{"compound": "YNiAl4Ge2", "space_group": "R-3m", "system": "(11-20) surface, 10.2 Å film", "method": "LDA", "remark": "doubtful: it includes the strain energy of another functional's geometry", "surface energy [J m-2]": 1.5}
{"compound": "Cu2TiSb", "space_group": "P4/mmm, No. 123", "system": "Ge_Sb, substituted fraction x = 1/8", "method": "PET-OMAD-S (machine-learned potential)", "substitutional energy [eV]": -0.4}
{"compound": "In3Pd4Mg2", "space_group": "P-3m1, No. 164", "system": "(11-20) surface, 6.8 Å thick layer", "method": "r²SCAN", "D(E) averaged from about 0.2 eV below to about 0.2 eV above EF [states/eV per atom]": 0.387}
{"compound": "SrAg2GeS4", "space_group": "I222", "system": "(001) surface, 7.6 Å film", "experiment": "bulk SrAg2GeS4 (tetragonal): band gap 1.73 eV", "method": "HSE06", "computed electronic band gap [eV]": 2.6}
{"compound": "Ga2AgAu4La", "space_group": "R-3m, No. 166", "system": "Cd_Ag, substituted fraction x = 1/4", "method": "PBEsol", "D(E) averaged from about 0.4 eV below to about 0.4 eV above EF [states/eV per atom]": 0.361}
{"compound": "MoSSe", "space_group": "R3m, No. 160", "system": "2D sheet, N = 2 layers", "experiment": "MoSSe (P3m1): band gap 1.96 eV (film, 1 layer, 13 K, scanning tunnelling spectroscopy)", "method": "LDA (VWN)", "computed electronic band gap [eV]": 1.0}
{"compound": "Ir3NiSi2", "space_group": "Pmc21", "system": "Ge substituting for Si (next to 9 Ir and 1 Ni), 1 in 8", "method": "HSE06", "D(E) averaged from about 0.4 eV below to about 0.4 eV above EF [states/eV per atom]": 0.399}
{"compound": "RhTiGe", "space_group": "P63/mmc, No. 194", "system": "(11-20) surface, 8.6 Å thick layer", "method": "HSE06", "remark": "doubtful: it includes the strain energy of another functional's geometry", "surface energy [J m-2]": 1.9}